Calculated properties

| Compound | Symmetry | Functional | Bulk modulus K [GPa] | experiment |
|---|---|---|---|---|
| CaAg2F4 | Cmmm | r2SCAN | 40 | - |
| MgNb2Co3Bi3 | Cc | r2SCAN | 128 | - |
| Cs3KTe2O8 | P-3m1 | r2SCAN | 23 | - |
| Na6H5F | C2/m | r2SCAN | 28 | - |
| Zr2InC MAX phase | - | r2SCAN | 127 | bulk modulus 127 GPa (211 MAX phase, hexagonal, powder, high-pressure XRD in DAC) |
| Ba2CaSn2 | C2/m | r2SCAN | 27 | - |
| Sc3CAs | Cmcm | r2SCAN | 108 | - |
| Nb2PTe2 | R-3m | r2SCAN+rVV10 | 46 | - |
| BaLaCuTe3 | Pnma | r2SCAN+rVV10 | 37 | - |
| C26H28O2S4 | P-1 | r2SCAN+rVV10 | 13 | - |
| Sc6Ni5Cu | Cmmm | r2SCAN | 113 | - |
| Zr2IrGa8 | P4/mmm | r2SCAN | 114 | - |